Compound, Space group, System, experiment, Method, Remark, Result
PdCo, R-3m, -, "PdCo (alloy, Fm-3m): ordered moment 2 μB (for Co, neutron diffuse scattering)", DFT-PBE, -, DOS within ~0.2 eV of EF 1.147 states/eV per atom; mean carrier speed at the Fermi energy 3.495 10⁵ m/s; spin polarization ratio near the Fermi energy -74.54 %; max. atomic spin moment ms 1.950 μ_B; energy difference ΔE with respect to the P-6m2 phase 8.17 meV atom⁻¹
BaAl2ZrO6, R32, -, -, SevenNet-l3i5+D3(BJ) (machine-learned potential), -, volume 10.9 Å³/atom
TaW2, P-3m1, -, -, DFT-PBE, -, DOS within ~0.2 eV of EF 0.431 states/eV per atom; mean carrier speed at the Fermi energy 7.774 10⁵ m/s
ordered Si0.5Sn0.5O2, P-4m2, -, -, MS2, -, mh* (harmonic average over directions) 1.523 mₑ
titanium orthosilicate, Cmmm, -, -, PBEsol+U, -, mh* (harmonic average over directions) 1.672 mₑ
HgZnS2, Cm, -0.75% biaxial strain in the (010) plane, -, DFT (r2SCAN), -, E(ε) − E(0) 0.872 meV atom⁻¹; average in-plane stress (tensile positive) -0.767 GPa
Sn2PbBaO6, Amm2, (001) plane strained biaxially by +1%, -, DFT-PBE, doubtful, mh* (harmonic average over directions) 1.451 mₑ
Cd2MnO4, Fmmm, at 5 GPa, -, DFT (LDA), -, magnetic moment per atom 0.00 Bohr magnetons per atom
lanthanum iron oxide, Imma, -, "LaFeO3 (orthorhombic perovskite, Pnma): ordered moment 4.6 μB (for Fe)", DFT-PBEsol, -, DOS within ~0.2 eV of EF 0.542 states/eV per atom; spin polarization ratio near the Fermi energy -63.76 %; max. atomic spin moment ms 2.611 μ_B
NiRuSi2, P21, +2% biaxial (001) strain at constant perpendicular cell length, -, MACE-MPA-0 (machine-learned potential), -, E(ε) − E(0) 12.47 meV atom⁻¹; average in-plane stress (tensile positive) 7.659 GPa
MgHg3Ge2Se8, C2, +1.6% biaxial strain in the (001) plane, -, DFT-PBE, -, mh* (harmonic average over directions) 0.244 mₑ; E(ε) − E(0) 2.487 meV atom⁻¹; average in-plane stress (tensile positive) 0.928 GPa
ordered In0.5Sc0.5N, P-4m2, -, -, PBE0, -, calculated energy gap 3.06 eV
Si2CGe, P-4m2, -1% uniaxial strain parallel to [110], -, DFT-PBEsol, doubtful, DOS within ~0.2 eV of EF 0.137 states/eV per atom
Hg2CdSeTe2, P3m1, -, -, DFT (r2SCAN), -, volume 33.5 Å³/atom
MoTiHf2Si4, Pmmm, -, -, SCAN, -, DOS within ~0.2 eV of EF 0.527 states/eV per atom
ordered Sn0.375Ge0.375Si0.25, P3m1, -, -, SevenNet-0 (machine-learned potential), -, single-crystal elastic constant C44 12.26 GPa
TaTiPb2O6, P4/mmm, -0.8% uniaxial strain parallel to [110], -, DFT-PBEsol, -, DOS within ~0.2 eV of EF 0.290 states/eV per atom; E(ε) − E(0) 0.297 meV atom⁻¹; applied uniaxial stress (σ > 0 for tension) -1.038 GPa
ordered Zr0.5Hf0.5O2, P-4m2, -, -, PET-OMAD-S (machine-learned potential), -, volume 11.0 Å³/atom
ordered NiSe0.5S0.5, P-6m2, -, -, MACE-MPA-0 (machine-learned potential), -, volume 14.5 Å³/atom
SnNiAg2, Pm, -, -, DFT (r2SCAN), -, E_f 0.10 eV atom⁻¹
Sn2Ge5Si5, P1, shear strain of +0.75% between the [010] and [001] directions, -, PET-OMAD-S (machine-learned potential), -, E(ε) − E(0) 0.105 meV atom⁻¹; shear stress 0.184 GPa
Sc4YN5, C2/m, (001) plane strained biaxially by -1%, -, PET-OMat-S (machine-learned potential), -, volume 12.0 Å³/atom
Mn2BiTiO6, R3, -, -, DFT-PBE, -, magnetic moment per atom 0.10 Bohr magnetons per atom
ordered AlP0.375As0.625, Cm, "46% unlike-species pairs, Cm ordering", -, DFT (r2SCAN), doubtful, CBM effective mass 0.33 mₑ
Ru3YSi2, P6/mmm, -, -, DFT-PBEsol, -, volume 15.8 Å³/atom
Al5Cu3Pt2, P4/mmm, (001) plane strained biaxially by +1.5%, -, DFT-PBE, -, average in-plane stress (tensile positive) 1.233 GPa
cubic perovskite yttrium monoaluminate, -, -, -, RPBE, -, calculated energy gap 2.95 eV
1T-PtSe2, P-3m1, -, "PtSe2 (layered, P-3m1): C33 31.8 GPa (film, low-frequency Raman and coherent phonon spectroscopy)", PBE+D3(BJ), -, single-crystal elastic constant C13 42.91 GPa; single-crystal elastic constant C33 62.34 GPa; single-crystal elastic constant C44 45.83 GPa; Voigt-Reuss-Hill Poisson ratio ν_VRH 0.241
Sn2BiKO6, Amm2, -1% uniaxial strain parallel to [010], -, DFT-PBE, -, length of lattice vector a 8.276 Å; lattice parameter b 5.754 Å; c lattice constant 5.945 Å; crystallographic density Dx 6.821 g/cm^3; average nearest-neighbor distance 2.151 Å; smallest first-neighbour distance of potassium 2.877 Å
SrCaPt3O8, R3m, -2.4% uniaxial strain along [11-20], -, DFT-PBEsol, -, mh* (harmonic average over directions) 2.676 mₑ
Sn2AgCd2, I41/amd, -, -, revTPSS, -, DOS within ~0.2 eV of EF 0.394 states/eV per atom
Fe3C2Ge, P63/mmc, -, -, DFT-PBEsol, -, magnetic moment per atom 0.30 Bohr magnetons per atom